DFT-r2SCAN gives La3YRh8 in R3m a R(450 nm) of 54 %, a R(550 nm) of 59 %, a R(633 nm) of 67 % and a R(650 nm) of 67 %.
DFT-r2SCAN gives SrWO4 in P21/c an elastic shear modulus of 23.3 GPa, a Young's modulus E of 61.1 GPa, a Poisson's ratio of 0.31, a ρ of 5.92 g/cm³, an incompressibility K of 54.1 GPa and a universal anisotropic index of 1.6. Experimentally, SrWO4 (scheelite, I41/a) has a bulk modulus of 63 GPa (powder, ADXRD in diamond-anvil cell). Experimentally, SrWO4 (tetragonal, I41/a) has a density of 6.372 g/cm³ (X-ray).
r²SCAN+U predicts that Ti2VO2(PO4)2 in P21/c has a distance to the convex hull of 0.0 meV per atom and a ρ of 3.49 g/cm³.
r²SCAN+U gives LiTiMoO4 in Cmcm a formation energy of -2.58 eV per atom.